Computed values

When LiNbIrGa [F4̄3m] is calculated with HSE, the calculated electronic band gap is 1.04 eV.

We ran OFR2 on AlB₄N₅ [Imm2] and found that its calculated electronic band gap is 3.37 eV.

We ran GGA-PBEsol on Ti₄Ni₃Cu [Pmmm] and found that its calculated electronic band gap is 0.00 eV.

We ran HSE on Ga₂SeTe₂ [Imm2] (ε_biax = +3% in the (001) plane, all other strains zero) and found that its calculated electronic band gap is 1.80 eV. Measurements on unstrained Ga2SeTe2 (defect zincblende, vacancies without long-range order, F-43m) find a band gap of 1.27 eV (optical transmission and reflectance).

When Nb₄Mo [I4/m] (under biaxial strain of +1% in the (001) plane) is calculated with HSEsol, the calculated electronic band gap is 0.00 eV.

When ZnCd₄S₂Se₃ [Imm2] is calculated with DD-RSH-CAM, the calculated electronic band gap is 2.18 eV.

We ran HSE on Bi3SbO2Se4 [Cm] and found that its calculated electronic band gap is 1.58 eV.

When ScNiCu [Cmcm] is calculated with HSE, the calculated electronic band gap is 0.00 eV.

We ran SCAN+rVV10 on Mg₃ZnSi₂O₈ [P3̄m1] and found that its calculated electronic band gap is 4.72 eV.

When Na₂LiTaS₄ [P4̄2m] (+2% [100] uniaxial strain, lateral dimensions fixed) is calculated with HSE, the calculated electronic band gap is 4.19 eV.

When YGa₃N₄ [I4̄2m] (fixed InGa₃N₄ cell) is calculated with GGA-PBEsol, the calculated electronic band gap is 1.87 eV.

When Mg₂BeS₃ [Cc] is calculated with AM05+U, the calculated electronic band gap is 3.37 eV.